Q: What does HSE06@PBE give for GeSi₂N₄ (R3m) (pressure: 5 GPa)?
A: The theoretical min. direct gap is 4.132 eV.

Q: What does PBEsol give for Sn2ZnH6 (I4/mmm) (remark: without LO-TO splitting)?
A: The maximum zone-center phonon frequency (no LO-TO splitting) is 1620 1/cm.

Experiment gives CuIn5S4Se4 (phase not stated) a band gap of 1.3 eV (film, spray pyrolysis).
Q: What does RPBE give for CuIn5S4Se4 (Cmm2)?
A: The theoretical band gap is 0.27 eV.

Q: What does GW (G₀W₀@PBE) give for double perovskite MoCaBa₂O₆?
A: The theoretical min. direct gap is 3.610 eV.

Task: estimate the PBEsol result for VWO₄ (Cmmm) (-3% strain applied along the [100] axis).
Answer: electronic DOS in a window of about ±0.4 eV centered on the Fermi energy 0.565 states/eV per atom, max. atomic spin moment m_s 1.288 Bohr magnetons, ΔE vs. the undeformed cell 16.07 meV per atom and uniaxial normal stress (compression negative) -15.79 GPa

Task: estimate the r2SCAN result for WMoO6 (Cmmm).
Answer: maximum first-shell O–neighbour separation r_max 1.907 Å

Task: estimate the PBEsol result for AlGa₂As₂Sb (P3m1).
Answer: lowest optical-branch frequency at the BZ center (negative for an imaginary mode) 45.67 1/cm

Measurements on ZrC (B1, Fm-3m) find a formation enthalpy of -196.6 kJ/mol (298 K).
Task: estimate the AM05 result for ZrC (zirconium carbide) (R3̄m).
Answer: formation energy from the elements 0.23 eV atom⁻¹

Task: estimate the PBE result for Ti₂BaSrO₆ (P4/mmm).
Answer: CBM effective mass 0.60 m₀

Experiment gives unstrained ZnS (F-43m) a highest zone-centre phonon of 276.9 cm⁻¹ (inelastic neutron scattering at room temperature).
Task: estimate the PBEsol result for 4H-zinc sulfide (+1.6% (0001) biaxial strain) (remark: without LO-TO splitting).
Answer: maximum zone-center phonon frequency (no LO-TO splitting) 331 1/cm

Q: What does PBEsol give for Li3PS4 (I-42m)?
A: The length of lattice vector a is 5.547 Å, the c is 9.959 Å, the ρ is 1.952 g/cm3, the average nearest-neighbor distance is 2.194 Å, the smallest first-neighbour distance of phosphorus is 2.054 Å and the maximum first-shell P–neighbour separation r_max is 2.054 Å.

Task: estimate the PET-MAD-S 1.6 (machine-learned potential) result for HfC (hafnium carbide) (P6̄m2).
Answer: energy relative to the rock-salt phase 800.0 meV per atom

Q: What does rigid-ion Morse (force field) give for TiSi2O6 (C2) (-1.5% biaxial strain in the (001) plane)?
A: The lowest optical-branch frequency at the BZ center (negative for an imaginary mode) is 129.8 1/cm.

Q: What does EAM (force field) give for Ni₂Co₅Fe₇ (P2/m) (-1% (001) biaxial strain)?
A: The ΔE vs. the undeformed cell is 1.117 meV per atom and the mean in-plane normal stress in the tension-positive convention is -1.575 GPa.

Task: estimate the LDA result for AlGa₂N₃ (P3m1) (+2.4% strain applied along the [0001] axis).
Answer: ΔE vs. the undeformed cell 7.531 meV per atom and uniaxial normal stress (compression negative) 9.207 GPa

Q: What does PBEsol give for NbTaY₂O₈ (C2) (-2.4% (010) biaxial strain)?
A: The length of lattice vector a is 6.792 Å, the unit cell dimension b is 11.12 Å, the c is 4.926 Å, the ρ is 6.835 g/cm3, the average nearest-neighbor distance is 1.944 Å and the smallest first-neighbour distance of yttrium is 2.234 Å.

Q: What does MACE-MPA-0+D3(BJ) (machine-learned potential) give for Zn₃CdMgSe₅ (R3m) (remark: without LO-TO splitting)?
A: The maximum zone-center phonon frequency (no LO-TO splitting) is 317 1/cm.

Q: What does HSE06@PBE give for NbLaBa₂O₆ (Fm3̄m) (lattice fixed to that of Ba₂YNbO₆)?
A: The theoretical band gap is 4.87 eV.

Task: estimate the PET-OMAD-S (machine-learned potential) result for CrZr₁₀Sb₅ (I422) (+2% uniaxial deformation along [110], cell otherwise fixed).
Answer: ΔE vs. the undeformed cell 5.013 meV per atom and uniaxial normal stress (compression negative) 3.724 GPa

Q: What does PBE give for CaMgAsI (Pmm2)?
A: The lowest optical-branch frequency at the BZ center (negative for an imaginary mode) is 39.32 1/cm, the mean clamped-ion dielectric constant is 5.337 and the n_∞ (orientational average) is 2.310.

Q: What does r2SCAN give for TaW₅ (Cmmm)?
A: The theoretical band gap is 0.00 eV.

Task: estimate the PBEsol result for TiSiO₄ (titanium orthosilicate) (Cmmm).
Answer: average volume per atom 9.2 Å^3/atom

Q: What does PBE give for Cd4S3Se (P3m1) (-1.5% biaxial strain in the (0001) plane)?
A: The average volume per atom is 26.5 Å^3/atom.

Q: What does PBE give for AlGaP₂ (P4̄m2) (+0.5% (001) biaxial strain)?
A: The hole effective mass m_h* harmonically averaged over directions is 0.277 m₀, the ΔE vs. the undeformed cell is 0.369 meV per atom and the mean in-plane normal stress in the tension-positive convention is 0.639 GPa.